HfRu2Ge (Fm-3m)
functional: TM
mean atomic volume: 14.9 Å³ per atom

HfTi3Mo2Pt2 (I4mm), +2.4% biaxial strain in the (110) plane
functional: PET-OMat-S (machine-learned potential)
mean atomic volume: 16.7 Å³ per atom

coesite (SiO2) (C2/c), +0.5% biaxial strain in the (010) plane
functional: vdW-DF3-opt1
mean atomic volume: 11.6 Å³ per atom
measured: unstrained SiO2 (C2/c): volume = 11.39 Å³/atom (diffraction)

TiSi5Mo2Ru4 (I4/mmm)
functional: DFT (PBEsol)
mean atomic volume: 13.0 Å³ per atom

Au2Cu2SnIn (I4mm)
functional: hybrid DFT (HSE06)
mean atomic volume: 18.1 Å³ per atom

Li3BiSe4 (Cmmm)
functional: DFT (PBEsol)
mean atomic volume: 20.4 Å³ per atom

Nb2CSb MAX phase
functional: DFT (LDA)
mean atomic volume: 15.5 Å³ per atom

Rb2HOBr (P2_1/m)
functional: HSEsol
mean atomic volume: 25.5 Å³ per atom

CdZn3Se3Te (R3m)
functional: SevenNet-l3i5 (machine-learned potential)
mean atomic volume: 26.6 Å³ per atom

GeCl4 (I-42m)
functional: HSE06+D3
mean atomic volume: 32.7 Å³ per atom
measured: GeCl4 (P21/c): volume = 29.76 Å³/atom (193 K, diffraction)

CuGaSTe (I2_12_12_1)
functional: DFT (r2SCAN)
mean atomic volume: 22.7 Å³ per atom

NaHf2N3 (P-3m1)
functional: DFT (r2SCAN)
mean atomic volume: 12.5 Å³ per atom

Mo5RuCuAl (Pmm2)
functional: PET-OMat-S (machine-learned potential)
mean atomic volume: 14.8 Å³ per atom

CuSn (P6/mmm)
functional: optB86b-vdW
mean atomic volume: 19.4 Å³ per atom
measured: CuSn (P63/mmc): volume = 19.33 Å³/atom (diffraction)

Na3ZnF6 (R3)
functional: DFT (PBEsol)
mean atomic volume: 13.0 Å³ per atom

C11b Cr2Al (I4/mmm), +0.8% biaxial strain in the (110) plane
functional: hybrid DFT (HSE06)
mean atomic volume: 12.3 Å³ per atom